First-principles data

GGA-PBEsol predicts that orthorhombic Sr2HfTiO6 (Pmm2) (-1% uniaxial strain along [010]) has an energy relative to the unstrained structure of 1.212 meV/atom and a tension-positive uniaxial stress of -2.837 GPa.
GGA-PBE predicts that trigonal Cd2AsBr (P3m1) (-0.5% biaxial strain in the (0001) plane) (remark: without LO-TO splitting) has a top zone-centre optical mode of 193 cm⁻¹.
MACE-MPA-0 (machine-learned potential) gives Rh3Pb2S2 (R-3m) (+2% biaxial strain in the (0001) plane, other dimensions held) an energy relative to the unstrained structure of 8.604 meV/atom and a mean in-plane stress σ∥ (positive = tensile) of 3.317 GPa.
GFN1-xTB (tight binding) gives trigonal ordered In0.5Ga0.5N (P3m1) (P3m1 order with 50% unlike pairs) an energy relative to the P3m1 ordering with 25% unlike pairs of -5.242 meV/atom.
GGA-PBEsol gives hexagonal Sc2AlSb3 (P-6m2) a DOS near EF (about ±0.2 eV) of 0.321 states/eV per atom.
HSE06@PBE gives HfGe3O8 (Cmmm) a calculated bandgap of 3.7 eV.
LAK gives trigonal AlBNSb (P3m1) a V/N of 15 Å3/atom.
GGA-PBE predicts that ZrVN2 (P-3m1) (-1.5% biaxial strain in the (0001) plane) has a DOS near EF (about ±0.2 eV) of 0.661 states/eV per atom and an average electron speed at the Fermi level of 3.313 10⁵ m/s.
In experiments on CdInGaS4 (P3m1), the volume is 24.13 Å³/atom (diffraction). r²SCAN predicts that orthorhombic CdInGaS4 (P222) has a V/N of 24 Å3/atom.
rigid-ion Morse (force field) predicts that orthorhombic Si2GeO6 (C222) (at 20 GPa) has a V/N of 10 Å3/atom.
GGA-PBE gives SnGeTe2 (Pm) (+3% biaxial strain in the (001) plane, other dimensions held) a mean nearest-neighbour distance of 2.913 angstrom, a shortest Ge–neighbor distance in the first coordination shell of 2.843 angstrom and a longest Ge–neighbour distance in the first coordination sphere of 2.899 angstrom.
PET-OMat-S (machine-learned potential) gives In3AsSb2 (P3m1) a ΔHf of -0.1 eV per atom.
Experiment gives Sc3PbB (Pm-3m) at ambient pressure a volume of 19.75 Å³/atom (diffraction). GGA-PBEsol predicts that antiperovskite Sc3PbB (at 6 GPa) has a V/N of 19 Å3/atom.
As measured, InP (F-43m) has a volume of 25.27 Å³/atom (diffraction). r²SCAN predicts that zinc-blende InP (F-43m) has a V/N of 26 Å3/atom.
GGA-PBEsol predicts that tetragonal Li2PbSrH6 (P4/mmm) (remark: doubtful: the gap is so narrow that the bands may be crossed or inverted) has a calculated minimum direct band gap of 2.209 eV.
revPBE+D3(BJ) predicts that cubic ordered AlP0.5As0.5 (P213) has a CBM effective mass of 0.10 m_e.
PBE0 predicts that rhombohedral InScO3 (R3c) has a calculated minimum direct band gap of 4.895 eV.
GGA-PBEsol gives trigonal BaSr2Zr3O9 (P-3m1) (remark: doubtful) a mh* (harmonic average over directions) of 1.230 m_e.
When unstrained Ga2O3 (C2/m) is measured, the volume is 10.44 Å³/atom (273 K, diffraction). r²SCAN gives alpha-Ga2O3 (-1% uniaxial strain along [0001]) a V/N of 10 Å3/atom.
GGA-PBE predicts that Si2Bi2O (I4/mmm) (at 2 GPa) has a lattice parameter along the a axis of 5.295 angstrom, a c of 10.42 angstrom, a density of 5.571 g/cm3, a mean nearest-neighbour distance of 2.110 angstrom, a shortest O–neighbor distance in the first coordination shell of 1.637 angstrom and a longest O–neighbour distance in the first coordination sphere of 1.637 angstrom.
DFT-LDA predicts that trigonal Bi2SbTe3 (P-3m1) (remark: doubtful) has a DOS near EF (about ±0.2 eV) of 0.631 states/eV per atom.
Measurements on La2O3 (P-3m1) find a band gap of 6.0 eV. GGA-PBEsol gives hexagonal La2O3 (P-3m1) a calculated bandgap of 3.8 eV.
As measured, V2C (Pbcn) has a volume of 10.99 Å³/atom (diffraction). MACE-MPA-0 (machine-learned potential) predicts that trigonal V2C (P-3m1) has a V/N of 11 Å3/atom.
GGA-PBEsol gives tetragonal SrNi2Ge2 (I4/mmm) a DOS near EF (about ±0.2 eV) of 0.634 states/eV per atom.
r²SCAN predicts that rock-salt NbN (remark: doubtful) has an average electron speed at the Fermi level of 8.488 10⁵ m/s.
SevenNet-l3i5 (machine-learned potential) predicts that tetragonal VFe2Sn (I4/mmm) (+1.5% biaxial strain in the (100) plane, other dimensions held) (remark: doubtful) has an energy relative to the unstrained structure of 6.313 meV/atom and a mean in-plane stress σ∥ (positive = tensile) of 4.898 GPa.
r²SCAN predicts that rock-salt CdTe (Fm-3m) has an electronic density of states at the Fermi level N(EF) of 0.400 states/eV per atom, an average electron speed at the Fermi level of 4.620 10⁵ m/s and a ΔE relative to the WZ phase of 166.6 meV/atom.
GGA-PBEsol predicts that orthorhombic La3NbO7 (Cmcm) (-1.2% uniaxial strain along [100]) has a mh* (harmonic average over directions) of 2.224 m_e.
GGA-PBEsol gives tetragonal ordered Sn0.25Si0.75 (P-4m2) (on the lattice of GeSi3) (remark: without LO-TO splitting) a top zone-centre optical mode of 533 cm⁻¹.
PET-OMAD-S (machine-learned potential) predicts that Zr5Al2C3 (R-3m) has a ΔHf of -0.8 eV per atom.
GGA-PBEsol predicts that monoclinic Ta2CrC3 (C2/m) (on the lattice of Ta2WC3) has a net magnetization of 0.3 μ_B/atom.
GGA-PBE gives beta-Zn2V2O7 (C2/m) (remark: doubtful) a CBM effective mass of 1.38 m_e.